When L12 PdAu$_3$ is calculated with DFT-r2SCAN, the mean atomic volume is 17 Å3/atom. When ZrB$_{12}$ (Fm$\bar{3}$m) is calculated with BLYP, the bulk modulus K is 221 GPa. In the lab, it shows a bulk modulus of 234 GPa (from elastic constants measured at low temperature). We ran OFR2 on CrP$_4$ (C2/c) and found that its mean atomic volume is 15 Å3/atom. When hedenbergite (CaFeSi$_2$O$_6$) is calculated with revPBE, Reuss's bound, as under hydrostatic pressure, the bulk modulus K is 84 GPa. Experiment gives it a bulk modulus of 120.4 GPa (Brillouin scattering). We ran B3LYP on orthorhombic EuF$_3$ and found that its calculated lowest direct bandgap is 4.73 eV. When Ba2CuTeO6 (C2/m, monoclinic) is calculated with r²SCAN0, the calculated lowest direct bandgap is 5.01 eV. When thenardite-type Cd$_2$SiO$_4$ is calculated with PBE0, the calculated electronic band gap is 4.0 eV. We ran vdW-DF-cx on CrCl2 (Pnnm) and found that its formation energy from the elements is -1.1 eV per atom. Measurements on it find a formation enthalpy of -94.5 kcal/mol (orthorhombic, 298 K). We ran rVV10 on CaGeO$_3$ perovskite (Pnma) and found that its C$_{33}$ is 279 GPa, its C$_{44}$ is 104 GPa and its C$_{66}$ is 124 GPa. We ran optB88-vdW on HoIr2 (Fd-3m) and found that its formation energy from the elements is -0.9 eV per atom. When KPb$_2$Cl$_5$ (P2$_1$/c) is calculated with BLYP, the NAC-corrected ω$_{max}$ at Γ is 211 cm-1. When NaBH$_4$ (P4$_2$/nmc) is calculated with AM05, the formation energy from the elements is -0.3 eV per atom. Measurements on NaBH4 (I, Fm-3m) find a formation enthalpy of -183.3 kJ/mol. When Heusler Pd$_2$HfAl (Fm$\bar{3}$m) is calculated with revTPSS, the mean atomic volume is 16 Å3/atom. When A15 Zr$_3$Au is calculated with DFT-PBEsol, the formation energy from the elements is -0.4 eV per atom. When Ba$_2$NiWO$_6$ (Fm$\bar{3}$m) is calculated with vdW-DF-cx, the mean atomic volume is 13 Å3/atom. In experiments on it, the volume is 13.12 Å³/atom (diffraction). When Ni$_2$B (I4/mcm) is calculated with PBE+D3, the mean atomic volume is 9 Å3/atom. Measurements on it find a volume of 8.82 Å³/atom (diffraction). When hexagonal HoMnO$_3$ (P6$_3$cm) is calculated with HSEsol (remark: 4f levels left out), the calculated lowest direct bandgap is 2.64 eV. As measured, it has an optical gap of 1.35 eV (powder, absorption edge). We ran LAK on PrAs (Fm-3m) and found that its unit-cell edge length a is 6.175 Å. Measurements on it find a = 6.01 Å (NaCl type, 298 K). When beta-MnS (F-43m) is calculated with PBE0, the calculated electronic band gap is 4.2 eV. When yttrium iron garnet (Y$_3$Fe$_5$O$_{12}$) is calculated with r²SCAN+D3, the C$_{33}$ is 272 GPa, the C$_{44}$ is 74.8 GPa and the C$_{66}$ is 74.8 GPa. When it is measured, the C44 is 76.6 GPa (298 K, ultrasonic velocities). We ran r²SCANh on YAlO$_3$ perovskite and found that its optical permittivity ε$_{opt}$ is 3.71. In experiments on it, the electronic permittivity is 3.625 (orthorhombic distorted perovskite (Pbnm), single crystal, along b, 300 K, spectroscopic ellipsometry). We ran MS2 on TbPO$_4$ (I4$_1$/amd) (remark: 4f levels left out) and found that its calculated electronic band gap is 6.4 eV. When Na$_2$Be$_4$(B$_2$O$_5$)(BO$_3$)$_2$ (P1) (r²SCAN-relaxed geometry) is calculated with r²SCAN0, the calculated lowest direct bandgap is 7.91 eV. We ran vdW-DF2 on rocksalt CeS and found that its formation energy from the elements is -2.2 eV per atom. In the lab, CeS (Fm-3m) shows a formation enthalpy of -456.5 kJ/mol, or -2.366 eV/atom (cubic, 298 K). We ran BEEF-vdW on half-Heusler TiNiSn (F$\bar{4}$3m) and found that its mean atomic volume is 18 Å3/atom. In experiments on TiNiSn (F-43m), the volume is 17.47 Å³/atom (diffraction). We ran MS2 on rocksalt BaSe and found that its aggregate shear modulus is 22.9 GPa, its aggregate Young's modulus is 57.5 GPa, its orientation-averaged Poisson's ratio is 0.254, its C$_{11}$ is 89.0 GPa, its C$_{12}$ is 13.9 GPa and its C$_{13}$ is 13.9 GPa. When tetragonal V$_5$Si$_3$ is calculated with r²SCAN+D3, the formation energy from the elements is -0.7 eV per atom. As measured, V5Si3 (I4/mcm) has a formation enthalpy of -462.6 kJ/mol (tetragonal). We ran revPBE on Bi$_2$MoO$_6$ (P2$_1$/c) (remark: it relaxed far from the starting structure; of the electrons alone, at long wavelengths) and found that its refractive index n is 2.07 and its Δn is 0.0648. When demicheleite-(I) (BiSI) is calculated with DFT-PBEsol, the formation energy from the elements is -0.4 eV per atom. Experimentally, it has a formation enthalpy of -120 kJ/mol (at 298 K, by electromotive force measurements). When monticellite (CaMgSiO$_4$) is calculated with rVV10, the C$_{33}$ is 219 GPa, the C$_{44}$ is 59.0 GPa and the C$_{66}$ is 49.0 GPa. We ran AM05 on CaF$_2$ (Fm$\bar{3}$m) and found that its bulk modulus K is 81 GPa. Measurements on it find a bulk modulus of 86.3 GPa (isothermal). We ran DFT (LDA) on Ce15B8N25 (R-3c) and found that its unit-cell edge length a is 13.855 Å and its c lattice constant is 20.519 Å. As measured, Ce15B8N25 (R-3c) has a = 14.5, c = 21.155 Å (diffraction).